First-principles data

r2SCAN+U+rVV10 predicts that KMnI<sub>3</sub> (space group Pnma, orthorhombic) has a density of 4.44 g/cm³ and an energy above competing phases of 31 meV/atom.

r2SCAN+rVV10 gives AgZrSe2 (space group P-3m1) a formation energy of -1.00 eV per atom.

PBE force theorem, mean field gives Sc2MnCo3 (space group R-3m) (transition: Curie) a mean-field Curie temperature by the force theorem of 990 K.

r²SCAN predicts that Lu<sub>2</sub>Mg<sub>5</sub>S<sub>8</sub> (space group Immm, orthorhombic) has a formation energy of -1.85 eV per atom.

r2SCAN+rVV10 predicts that Sc<sub>2</sub>GeF<sub>8</sub> (space group Pm, monoclinic) has a shear modulus of 30 GPa and a Young's modulus of 77 GPa.

r²SCAN predicts that Pd<sub>2</sub>ZnP (space group Pmn2<sub>1</sub>, orthorhombic) has a volume of 14.8 Å³ per atom.

GGA-PBE gives LaIrGe (space group P4/nmm) a density of 10.03 g/cm³, an energy above competing phases of 38 meV/atom, a cohesive energy of 5.89 eV/atom and a states at Fermi level of 0.51 per eV per atom.

r²SCAN predicts that Li7Sn (space group Fm-3m) has a density of 1.83 g/cm³, an energy above competing phases of 84 meV/atom, a cohesive energy of 1.96 eV/atom and a states at Fermi level of 0.36 per eV per atom.

r2SCAN+rVV10 gives SrBe(OH)<sub>4</sub> (space group C2, monoclinic) a net magnetic moment of 0.00 μB per atom.

HSEsol gives Ba3GeTeS4 (space group Pnma) a calculated least direct gap of 2.93 eV and a density of 4.71 g/cm³. As measured, it has a band gap of 2.5 eV (orthorhombic).

r²SCAN predicts that Fe7InN2 (space group Fm-3m) has a largest atomic moment of 3.21 μB, a magnetisation of 1.80 T and a size of the spin polarisation at Fermi level of 79 %.

r2SCAN+U predicts that RbCuFeF<sub>7</sub> (space group C2, monoclinic) has a formation energy of -2.37 eV per atom.

r²SCAN gives LiNiO2 (space group P2/c) a net magnetic moment of 0.00 μB per atom.

r²SCAN predicts that iridium pentafluoride (IrF<sub>5</sub>) (space group C2/c, monoclinic) has a density of 5.88 g/cm³, an energy above competing phases of 38 meV/atom and a cohesive energy of 3.49 eV/atom.

r2SCAN+rVV10 predicts that KCrSe (space group P4/nmm, tetragonal) has a density of 3.90 g/cm³, an energy above competing phases of 189 meV/atom, a cohesive energy of 3.20 eV/atom and a states at Fermi level of 0.04 per eV per atom.

r2SCAN+U gives Co<sub>2</sub>WCl<sub>7</sub> (space group P2/c, monoclinic) a density of 3.29 g/cm³ and an energy above competing phases of 18 meV/atom.

LAK predicts that Li<sub>3</sub>AlP<sub>2</sub> (space group P-4m2, tetragonal) has a density of 1.89 g/cm³. Experiment gives Li3AlP2 (orthorhombic) a density of 1.866 g/cm³ (X-ray density).

r²SCAN predicts that Cr2SeS2 (space group P-1) has a volume of 18.2 Å³ per atom.

r2SCAN+rVV10 gives KBaBr3 (space group R-3) a volume of 41.2 Å³ per atom.

HSE predicts that CdPoO<sub>3</sub> (space group P2<sub>1</sub>3, cubic) has a calculated band gap of 3.73 eV.

r2SCAN+U gives Ba2FeSbO6 (space group Fm-3m) a formation energy of -2.43 eV per atom.

r²SCAN gives TiCo<sub>2</sub>PtH (space group P4/mmm, tetragonal) a volume of 10.6 Å³ per atom.

GGA-PBE predicts that NbNiB (space group F-43m, cubic) has a volume of 12.2 Å³ per atom. In experiments on NbNiB (Cmcm), the volume is 11.41 Å³/atom (diffraction).

r²SCAN predicts that Sc<sub>5</sub>MoS<sub>9</sub> (space group R3, rhombohedral) has a density of 3.27 g/cm³, an energy above competing phases of 75 meV/atom and a cohesive energy of 5.38 eV/atom.

HSE predicts that yttrium nickelate (YNiO<sub>3</sub>) (space group P2<sub>1</sub>/c, monoclinic) has a net magnetic moment of 0.20 μB per atom.

GGA-PBE gives Ti2CS (space group P63/mmc) a net magnetic moment of 0.00 μB per atom.

HSE06+D3 gives KO<sub>2</sub>H<sub>3</sub> (space group P2<sub>1</sub>/c, monoclinic) a calculated band gap of 6.43 eV.

r2SCAN+rVV10 gives calcium hydroxychloride (Ca(OH)Cl) (space group P6<sub>3</sub>mc, hexagonal) a net magnetic moment of 0.00 μB per atom.

r2SCAN+rVV10 predicts that TlNbOCl4 (space group C2) has a shear modulus of 15 GPa and a Young's modulus of 37 GPa.

vdW-DF-cx gives TlAuSe (space group Cmcm, orthorhombic) a density of 9.63 g/cm³ and an energy above competing phases of 54 meV/atom.

r2SCAN+U gives alpha-vanadyl sulfate (space group P4/n, tetragonal) (remark: the magnetic order is undecided) a largest atomic moment of 0.73 μB, a magnetisation of 0.15 T and a lead of parallel spins over the best other order of 1 meV per magnetic atom.

r²SCAN predicts that Bi<sub>3</sub>O<sub>3</sub>(OH)F<sub>2</sub> (space group P1, triclinic) (spin polarisation off) has a calculated band gap of 3.28 eV.